[DFT (PBEsol)] TiPt2Pd (P4mm), on the lattice of TiCo2Pd: mean Fermi velocity = 3.885 10⁵ m/s
[WC] Mg2CdZn3Se6 (P3m1), under biaxial strain of +0.5% in the (11-20) plane: electron effective mass = 0.12 m_e
[DFT (PBE)] Nb4VC5 (R-3m), under 6 GPa pressure: density of states within about 0.2 eV of the Fermi level = 0.411 states/eV per atom
[DFT (PBEsol)] Be3CdO4 (Pm), +1.5% biaxial strain in the (001) plane: longest distance from Cd to its first shell of neighbours = 2.192 Å, strain normal to the (001) plane = -1.247 %
[DFT (PBEsol)] NbZrO4 (P-4m2): density of states within about 0.2 eV of the Fermi level = 0.636 states/eV per atom
[PET-OMat-S (machine-learned potential)] In3GaP4 (P-43m): bulk modulus = 62 GPa
[PET-OMat-S (machine-learned potential)] MnFeNi (P3m1), under uniaxial strain of -2.25% in the [0001] direction: volume = 10.5 Å³/atom
[DFT (r2SCAN)] YScAlN3 (Imm2): lattice constant a = 3.152 Å, lattice constant b = 4.659 Å, lattice constant c = 9.499 Å, density = 4.830 g/cm³, mean distance to the nearest neighbour = 2.157 Å, shortest distance from Y to its first shell of neighbours = 2.308 Å
[DFT (PBEsol)] face-centered cubic nickel: magnetic moment = 0.62 μB/atom [experimental value: saturation moment per atom 0.616 μB]
[PBEsol+U] LuYAl2O6 (I-42m): hole mass (harmonic mean over directions) = 1.022 m_e
[DFT (PBEsol)] Bi4PO4I (C2/m) (remark: doubtful: the gap is so narrow that the bands may be inverted): hole mass (harmonic mean over directions) = 0.402 m_e
[hybrid DFT (HSE06)] ScGe2SbS5, 2D slab, +1% equibiaxial in-plane strain (remark: doubtful): electron affinity = 5.52 eV
[WC] matlockite PbFCl, under biaxial strain of +3% in the (001) plane: hole mass (harmonic mean over directions) = 1.379 m_e
[Stillinger-Weber (force field)] hexagonal zinc selenide, under biaxial strain of +2.4% in the (10-10) plane: energy relative to the unstrained cell = 8.850 meV/atom, mean in-plane stress, positive in tension = 2.644 GPa
[Stillinger-Weber (force field)] ZnCdHg2S2Te2 (P3m1), under biaxial strain of -2% in the (0001) plane: volume = 27.2 Å³/atom
[DFT (r2SCAN)] MoRu2Al (Fm-3m): volume = 14.1 Å³/atom